DFT results

compound & space group & case & theory & mean atomic volume [A^3/atom] & measured \\
\hline
Hf12Te3S & P1 & +3.6% biaxial strain in the (001) plane & CHGNet 0.3.0 (machine-learned potential) & 22 & - \\
C28H24N2O4Te4 & P-1 & - & r²SCAN+rVV10 & 11 & - \\
sodium aluminum arsenide (Na2Al2As3) & P2_1/c & -1.2% biaxial strain in the (010) plane & PET-MAD-S 1.6 (machine-learned potential) & 22 & unstrained Na2Al2As3 (P21/c): volume 22.70 Å³/atom (diffraction) \\
lanthanum platinum oxide (La3Pt2O7) & I4/mmm & - & MACE-MPA-0 (machine-learned potential) & 14 & - \\
yttrium carbide (YC) & Fm-3m & - & SOGGA11 & 16 & - \\
Ta5Ag3 intermetallic & C2/m & +0.8% biaxial strain in the (010) plane & DFT-PBEsol & 17 & - \\
rock-salt SnTe & - & -2.4% uniaxial strain along [001] & PET-MAD-S 1.6 (machine-learned potential) & 32 & unstrained SnTe (Fm-3m): volume 31.55 Å³/atom (diffraction) \\
calcium bismuth tantalum oxide (Ca2BiTaO6) & C2/m & - & MACE-MPA-0 (machine-learned potential) & 14 & - \\